Simulation summary

Compound & Space group & Case & Method & Remark & Highest spin magnetic moment among all atomic sites [μB] & measured \\
\hline
Br6CdMn2 & P-31m, no. 162 & 2D slab, 1 layer & DFT-LDA & - & 4.327 & - \\
double perovskite La2NaO6Ru & - & - & optB88-vdW & not the ground state & 1.819 & ordered moment 1.87 μB (monoclinic double perovskite, for Ru, 4 K, neutron powder diffraction) \\
Li3Ce2C4O12F & P63/mmc & - & r2SCAN meta-GGA & - & 0.969 & - \\
SrRuP2O8 & C2/m & - & DFT-LDA & - & 1.313 & - \\